Calculated properties

rVV10 run on calcite-type VBO3 finished: volume = 9 Å³/atom; vs expt.: volume 8.64 Å³/atom (diffraction)
PBE0 run on monoclinic GaTe (C2/m) finished: lattice constant a = 18.723 Å, lattice constant b = 4.105 Å, lattice constant c = 11.020 Å, cell angle β = 109.32 degrees; vs expt.: a = 17.404, b = 4.077, c = 10.456 Å (on the paper's own axes)
optB86b-vdW run on orthorhombic AgNbO3 (Pbcm, no. 57) finished: volume = 12 Å³/atom; vs expt.: volume 12.15 Å³/atom (292 K, diffraction)
optB86b-vdW run on sphalerite-type CuF finished: lattice constant a = 4.821 Å
rev-vdW-DF2 run on Li2B4O7 (I4_1cd, no. 110) finished: elastic constant C33 = 43.4 GPa, elastic constant C44 = 53.9 GPa, elastic constant C66 = 54.2 GPa; vs expt.: C33 54.8 GPa, C44 57.3 GPa (tetragonal), C66 46.7 GPa (tetragonal (4mm), single crystal)
GGA-PBE run on VAu2 (Cmcm, no. 63) finished: volume = 17 Å³/atom; vs expt.: volume 15.93 Å³/atom (diffraction)
BLYP run on Ba3Bi2TeO9 (P-3c1, no. 165) finished: formation energy = -1.9 eV/atom
B3LYP run on type-I clathrate Ba4Au3Ge20 (remark: perhaps far from converged in the k-mesh) finished: Debye temperature = 199 K; vs expt.: Debye temperature 235 K (type-I clathrate, diffraction, single-crystal XRD ADPs)